Simulation summary

| Crystal | Space group | Theory | Result | experiment |
|---|---|---|---|---|
| La$_{2}$B$_{3}$C$_{2}$ | #10 | DFT (r2SCAN) | wavelength of the dip in reflectivity 650 nm; R at the reflectance dip 42 % | - |
| C7H6O5 | P21/c | r2SCAN+rVV10 | number of electrons in occupied 2p states per C atom 2.5; occupied C 2p band centre relative to the VBM -5.43 eV; number of electrons in occupied 1s states per H atom 0.5; occupied H 1s band centre relative to the VBM -7.38 eV; number of electrons in occupied 2p states per O atom 4.6; occupied O 2p band centre relative to the VBM -5.10 eV | - |
| CuNaKSi$_{4}$O$_{10}$ | #2 | r2SCAN+U | cell volume per atom 13.4 Å³/atom | volume 13.42 Å³/atom (diffraction) |
| Cu$_{6}$YLa$_{5}$ | #71 | DFT (r2SCAN) | reflectivity (450 nm) 52 %; reflectivity (550 nm) 46 %; reflectivity (633 nm) 50 %; reflectivity (650 nm) 51 % | - |
| CaSnGeO5 | C2/c | DFT (r2SCAN) | hole effective mass along a direction 8° from [10$\bar{1}$] 2.1 m0; hole effective mass along a direction 13° from [101] 4.2 m0; m$_{h}$* (∥ b) 11 m0 | - |
| AlAg$_{8}$Mg$_{2}$ | #71 | DFT (r2SCAN) | average Bader charge of Mg 1.57 e; average Bader charge of Ag -0.56 e; average Bader charge of Al 1.36 e | - |
| Cm$_{6}$TeO$_{12}$ | #148 | r2SCAN shifted to the HSE06 gap | energy at which direct absorption first reaches 1 per micrometre 3.62 eV; calculated absorption onset energy minus bandgap 0.53 eV; energy at which direct absorption first reaches 10 per micrometre 4.97 eV; direct contribution to the absorption coefficient at 589 nm 0.00 per μm; ideal solar cell efficiency η (thickness L = 0.5 μm, direct absorption) 1.2 % | - |
| RuSc$_{5}$ | #12 | DFT (r2SCAN) | formation energy from the elements -0.22 eV atom⁻¹ | - |